Computed values

Compound; Space group; Case; lab value; Functional; Remark; Result
Ba₂NbSnO₆; P4/mmm; -; -; MACE-MPA-0 (machine-learned potential); -; lowest zone-centre optic mode frequency (negative when imaginary) 72.45 1/cm
GaPO₄; I4̄; -; -; MACE-MPA-0 (machine-learned potential); -; lowest zone-centre optic mode frequency (negative when imaginary) 124.2 1/cm
Si3N4; I-43d; on the lattice of Ge3N4; unstrained Si3N4 (P63/m): electronic permittivity = 4; DFT-PBE; -; "lowest zone-centre optic mode frequency (negative when imaginary) 272.7 1/cm; relative permittivity εr (electronic contribution, averaged over directions) 5.238"
FePdPt₂; P4/mmm; -; -; EAM (force field); not the ground state; lowest zone-centre optic mode frequency (negative when imaginary) 110.8 1/cm
Ni₂Al₃; P3̄m1; on the lattice of Pt2Al3; -; DFT (r2SCAN); -; lowest zone-centre optic mode frequency (negative when imaginary) 151.0 1/cm
Ga₄P₃N; Amm2; -; -; MACE-MPA-0 (machine-learned potential); -; lowest zone-centre optic mode frequency (negative when imaginary) 83.41 1/cm
trigonal Te; -; -; -; MS2; -; lowest zone-centre optic mode frequency (negative when imaginary) 85.48 1/cm
Al4SbPAs2; Pm; +1.5% uniaxial strain along [001], other dimensions held; -; PET-MAD-S 1.6 (machine-learned potential); -; lowest zone-centre optic mode frequency (negative when imaginary) 60.47 1/cm
BaTiO₂S; Pmm2; -2.4% biaxial strain in the (010) plane, other dimensions held; -; DFT-PBEsol; -; lowest zone-centre optic mode frequency (negative when imaginary) -61.64 1/cm
Mg4Se3Te; P3m1; +1.6% uniaxial strain along [1-100]; -; DFT-PBEsol; -; "lowest zone-centre optic mode frequency (negative when imaginary) 32.92 1/cm; relative permittivity εr (electronic contribution, averaged over directions) 5.019; directionally averaged long-wavelength refractive index 2.240"
CdI2-type MgI₂; P3̄m1; +1.6% biaxial strain in the (0001) plane; -; r2SCAN+D3(BJ); -; lowest zone-centre optic mode frequency (negative when imaginary) 65.74 1/cm
Si₅C₄Ge; I4̄; +0.5% biaxial strain in the (001) plane; -; PET-OMAD-S+D3(BJ) (machine-learned potential); -; lowest zone-centre optic mode frequency (negative when imaginary) 221.0 1/cm
Ga2S2Se; Imm2; -; -; DFT-PBE; -; lowest zone-centre optic mode frequency (negative when imaginary) 43.60 1/cm
Mg₂AsCl; P3m1; +1.2% biaxial strain in the (0001) plane; -; MACE-MPA-0+D3(BJ) (machine-learned potential); -; lowest zone-centre optic mode frequency (negative when imaginary) 81.29 1/cm
NiAs-type MoN; P63/mmc; -; -; optB88-vdW; -; lowest zone-centre optic mode frequency (negative when imaginary) 147.4 1/cm
Ga2AlP2Sb; P3m1; -; -; DFT-PBEsol; -; lowest zone-centre optic mode frequency (negative when imaginary) 50.37 1/cm
Sc2AlN3; I-4m2; -; -; DFT (LDA); -; lowest zone-centre optic mode frequency (negative when imaginary) 174.3 1/cm
Sr₄Al₂TaNbO₁₂; I4/mmm; -; -; DFT-PBE; -; lowest zone-centre optic mode frequency (negative when imaginary) -149.4 1/cm
Au₄InBi; R3; -3% uniaxial strain along [0001]; -; DFT-PBEsol; -; lowest zone-centre optic mode frequency (negative when imaginary) -26.10 1/cm
anatase-type ZrO2; I41/amd; on the lattice of SnO2; -; rigid-ion Morse (force field); -; lowest zone-centre optic mode frequency (negative when imaginary) 187.5 1/cm
YCuOS; Pmm2; +1.6% biaxial strain in the (001) plane; -; MACE-MPA-0 (machine-learned potential); -; lowest zone-centre optic mode frequency (negative when imaginary) 91.82 1/cm
SrAl2ZrO6; R32; -; -; MACE-MPA-0 (machine-learned potential); -; lowest zone-centre optic mode frequency (negative when imaginary) -235.9 1/cm
Mg₃Zn₂CdS₃Se₃; P31m; -2.4% uniaxial strain along [0001]; -; DFT-PBEsol; -; "lowest zone-centre optic mode frequency (negative when imaginary) 60.04 1/cm; relative permittivity εr (electronic contribution, averaged over directions) 5.603; directionally averaged long-wavelength refractive index 2.367"
HfZrSe₄; P4̄m2; -; -; DFT-PBE; -; lowest zone-centre optic mode frequency (negative when imaginary) -47.21 1/cm